orthorhombic NaYUS4 in #74 was studied in r²SCAN+rVV10, where its volume per atom equals 26.9 Å^3/atom.
C36 TiCr2 in #194 was studied in r²SCAN, where its volume per atom equals 13.2 Å^3/atom. When it is measured, the volume is 14.05 Å³/atom (diffraction).
Within r²SCAN+rVV10, monoclinic C2HAg2ClN2S2 in #14 is found to have a volume per atom of 16.4 Å^3/atom. When C2HAg2ClN2S2 (P21/c) is measured, the volume is 17.07 Å³/atom (291 K, diffraction).
Within r²SCAN, tetragonal MoRh4Pt3 in #139 is found to have a volume per atom of 14.5 Å^3/atom.
Co3NiGa4 in P4/mmm was studied in r²SCAN, where its volume per atom equals 11.8 Å^3/atom.
K5AsS4Cl2 in Amm2 was studied in r²SCAN+rVV10, where its volume per atom equals 30.5 Å^3/atom.
Within r²SCAN+rVV10, tetragonal EuZnSb2 in #129 is found to have a volume per atom of 25.6 Å^3/atom.
triclinic C7H7Cl2NO2S in #2 was studied in r²SCAN+rVV10, where its volume per atom equals 11.1 Å^3/atom. In experiments on C7H7Cl2NO2S (P-1), the volume is 12.01 Å³/atom (299 K, diffraction).
rhombohedral Sc2BiP in #166 was studied in r²SCAN, where its volume per atom equals 22.6 Å^3/atom.
2H-GdI2 was studied in r²SCAN+rVV10, where its volume per atom equals 36.4 Å^3/atom.
orthorhombic BaSrCuSi3 in #69 was studied in r²SCAN, where its volume per atom equals 24.0 Å^3/atom.
tetragonal Mn3Fe4 in #139 was studied in r²SCAN, where its volume per atom equals 12.6 Å^3/atom.